{"formula": "Au3Zn", "sg": "Cmmm", "xc": "r2SCAN meta-GGA", "density ρ [g cm⁻³]": 16.20, "mean NN distance [Å]": 2.823, "unit-cell edge length a [Å]": 5.645, "b [Å]": 7.570, "lattice parameter c [Å]": 3.148, "mean distance between the zinc site and the 12 closest atoms [Å]": 2.887}
{"formula": "MnCo4Pd", "sg": "P2/m", "xc": "DFT (PBEsol)", "DOS within ~0.2 eV of EF [states/eV per atom]": 0.898, "spin polarization near EF [%]": -41.59, "Hill-averaged shear modulus GH [GPa]": 90.74, "isotropic Young's modulus in the Voigt–Reuss–Hill (VRH) scheme [GPa]": 235.3, "largest atomic spin magnetic moment [μB]": 2.986, "Poisson's ratio (Voigt–Reuss–Hill average)": 0.297}
{"formula": "D022 VNi3", "xc": "r2SCAN meta-GGA", "e-ph resistivity at 300 K (I ∥ ab) [μΩ·cm]": 13.93, "phonon-limited electrical resistivity ρc at 300 K [μΩ·cm]": 12.91, "λ": 0.188, "electronic mean free path at T = 300 K [nm]": 9.763}
{"formula": "LiPbNO", "sg": "R3m", "xc": "r2SCAN meta-GGA", "remark": "doubtful: two programs disagree under PBEsol", "c-axis κ_lat at 300 K [W/(m K)]": 5.958}
{"formula": "Zn3HfTi2N6", "sg": "C2/m", "xc": "r2SCAN meta-GGA", "calculated lowest direct bandgap [eV]": 1.394}
{"formula": "Li2TlBiBr6", "sg": "R-3", "xc": "r2SCAN meta-GGA", "remark": "without LO-TO splitting", "maximum zone-center phonon frequency (no LO-TO splitting) [cm⁻¹]": 238}
{"formula": "Ti4C3O", "sg": "Cmmm", "xc": "r2SCAN meta-GGA", "cell volume per atom [A^3/atom]": 10}
{"formula": "FrInO2", "sg": "I-42d", "xc": "HSE06 hybrid DFT", "calculated lowest direct bandgap [eV]": 3.140}
{"formula": "Ga4Al4TeSe7", "sg": "P3m1", "xc": "r2SCAN+D3(BJ)-ATM", "enthalpy of formation [eV atom⁻¹]": -0.7}
{"formula": "zinc hexafluorostannate (ZnSnF6)", "sg": "R-3", "xc": "AM05", "remark": "doubtful: it relaxed to a cell whose proportions differ from the given one's by over 8%", "frequency of the lowest Γ-point optical mode (negative values denote imaginary frequencies) [cm⁻¹]": 136.1}
{"formula": "VRh", "sg": "P2/m", "experimental value": "VRh (P4/mmm): volume 13.58 Å³/atom (diffraction)", "xc": "PET-OMat-S (machine-learned potential)", "cell volume per atom [A^3/atom]": 14}
{"formula": "K2AuBr2Cl2", "sg": "Cmmm", "case": "-1.5% biaxial strain in the (001) plane, other dimensions held", "xc": "r2SCAN meta-GGA", "mean NN distance [Å]": 2.693, "smallest first-neighbour distance of potassium [Å]": 3.207, "first-shell K bond distance (max.) [Å]": 3.378}
{"formula": "Sr3Sc4O9", "sg": "R-3", "xc": "DFT (PBEsol)", "electron band mass [m₀]": 0.79}
{"formula": "In3Al2P5", "sg": "I-4m2", "case": "under biaxial strain of -2% in the (001) plane", "experimental value": "In3Al2P5 (alloy, P63mc): band gap 2.23 eV (nanostructure, 300 K, photoluminescence)", "xc": "TASK", "calculated band gap [eV]": 2.2}
{"formula": "AgInSb", "sg": "P4/nmm", "xc": "r2SCAN meta-GGA", "enthalpy of formation [eV atom⁻¹]": 0.1}
{"formula": "ZrNbGe2Sb2", "sg": "P4mm", "xc": "BEEF-vdW", "cell volume per atom [A^3/atom]": 20}
{"formula": "Rb2NaTa3O9", "sg": "P-3m1", "xc": "HSE06 hybrid DFT", "calculated band gap [eV]": 3.6}
{"formula": "Hg4STe3", "sg": "P3m1", "xc": "Hartree-Fock", "cell volume per atom [A^3/atom]": 35}
{"formula": "Zr2RuN3", "sg": "P-3m1", "case": "fixed Zr2NbN3 cell", "xc": "rev-vdW-DF2", "DOS within ~0.2 eV of EF [states/eV per atom]": 0.366}
{"formula": "YScN2", "sg": "C2/m", "xc": "r2SCAN+SOC", "enthalpy of formation [eV atom⁻¹]": -2.0}
{"formula": "Al4P2AsSb", "sg": "R3m", "xc": "PET-OMat-S (machine-learned potential)", "bulk modulus [GPa]": 66}
{"formula": "LaAg2Al2", "sg": "I4/mmm", "case": "under biaxial strain of +1.5% in the (110) plane", "xc": "SCAN+rVV10", "cell volume per atom [A^3/atom]": 21}
{"formula": "Cu2Al2SSe3", "sg": "C2", "xc": "DFT-LDA", "cell volume per atom [A^3/atom]": 20}
{"formula": "Zn3SeTe2", "sg": "P3m1", "xc": "DFT (PBEsol)", "electron band mass [m₀]": 0.09}